First-principles data

Formula & Symmetry & Case & Method & Remark & Average volume per atom [Å^3/atom] & measured \\
\hline
Li4 Mn3 O8 & R-3m, #166 & - & PBE+U & - & 9.6 & - \\
Cd1 In2 & Fm-3m, #225 & - & SevenNet-0 (machine-learned potential) & - & 28.4 & - \\
WMoS3Te & P21/m & - & rVV10 & - & 20.7 & - \\
titanium nitride (TiN) & - & uniaxial strain ε = -3.6% along [111] & GFN1-xTB (tight binding) & - & 9.1 & unstrained TiN (Fm-3m): volume 9.51 Å³/atom (diffraction) \\
Au4Co2Pd3Sb3 & P3m1 & - & DFT (PBE) & - & 20.1 & - \\
ordered KCaAs0.5Sb0.5 & P4mm, #99 & - & DFT (PBEsol) & - & 35.1 & - \\
LuNbS4 & I-4m2 & - & MACE-MPA-0 (machine-learned potential) & - & 24.7 & - \\
WSe2 & P42/mnm & - & DFT (r2SCAN) & - & 21.4 & WSe2 (P63/mmc): volume 20.26 Å³/atom (diffraction) \\
Pd1 Pt1 Sn2 & P-3m1, #164 & - & DFT (PBE) & - & 20.8 & - \\
Sn4GeSi3 & Pmm2 & - & rSCAN & - & 27.6 & - \\
S5 Se1 Sn3 & P3m1, #156 & - & PET-OMAD-S+D3(BJ) (machine-learned potential) & - & 21.4 & - \\
As2 H1 K1 O6 & P2_1/c, #14 & +1.2% biaxial strain parallel to (100) & PET-OMat-S (machine-learned potential) & - & 14.3 & unstrained As2 H1 K1 O6 (P21/c): volume 13.29 Å³/atom (293 K, diffraction) \\
ordered Hf0.25Zr0.25Ti0.5O2 & Pmmm, #47 & +1% biaxial strain parallel to (001) & DFT (PBE) & - & 12.1 & - \\
InGaPSb & P3m1 & -2.4% biaxial strain in the (0001) plane & DFT-LDA & - & 25.3 & - \\
Mg1 Se1 Sn1 Te1 & P4/mmm, #123 & uniaxial strain ε = -0.75% along [110] & DFT (PBE) & - & 27.1 & - \\
Al1 As2 B1 & Cm, #8 & +1.5% biaxial strain parallel to (001) & DFT (PBEsol) & - & 19.2 & - \\
ordered Hf0.4Zr0.2Ti0.4N & Cm, #8 & - & DFT (PBE) & - & 11.0 & - \\
O8 P2 Zn3 & C2/c, #15 & uniaxial strain ε = -1.2% along [001] & DFT (PBE) & - & 13.7 & unstrained O8 P2 Zn3 (C2/c): volume 12.80 Å³/atom (diffraction) \\
ordered HgTe0.5S0.5 & P-4m2, #115 & - & DFT (PBEsol) & doubtful & 29.9 & - \\
ordered W0.5Mo0.5S1.5Se0.5 & P3m1, #156 & +2.4% biaxial strain parallel to (0001) & GFN1-xTB (tight binding) & doubtful: it relaxed to a cell whose proportions differ from the given one's by over 8% & 18.5 & - \\
lithium zirconium nitride (Li2ZrN2) & P-3m1, #164 & uniaxial strain ε = +3% along [11-20] & DFT (PBEsol) & - & 10.2 & - \\
CdSb-type zinc monoantimonide & - & uniaxial strain ε = +1% along [100] & DFT (PBEsol) & - & 23.9 & unstrained ZnSb (Pbca): volume 24.41 Å³/atom (diffraction) \\
Zn2SSe & P3m1 & - & DFT (PBEsol) & - & 20.8 & - \\
Al1 Mn1 Ru1 Ta1 & F-43m, #216 & -1% biaxial strain parallel to (001) & DFT (PBE) & - & 14.1 & - \\
Lu1 O8 Ta2 Y1 & P2, #3 & - & DFT (PBE) & - & 12.5 & - \\
ordered Ge0.3125Si0.6875 & Pm, #6 & - & Tersoff (force field) & - & 20.8 & - \\
Cu2TlGaS4 & I-4 & - & SevenNet-l3i5 (machine-learned potential) & - & 21.0 & - \\
In2SeS & P-6m2 & -0.5% uniaxial strain along [11-20] & PET-OMAD-S+D3(BJ) (machine-learned potential) & - & 26.0 & - \\
SnMoS4 & P-6m2 & +1.5% biaxial strain in the (0001) plane & r²SCAN+rVV10 & - & 20.6 & - \\
Al1 As3 Ga2 & I-4m2, #119 & - & DFT (PBEsol) & - & 22.8 & - \\
As1 Bi1 Ni2 & P-6m2, #187 & +1.5% biaxial strain parallel to (0001) & PET-MAD-S 1.6 (machine-learned potential) & - & 16.9 & - \\
Ge1 Hf5 N8 & I-4, #82 & -2% biaxial strain parallel to (001) & PET-OMat-S (machine-learned potential) & - & 14.7 & - \\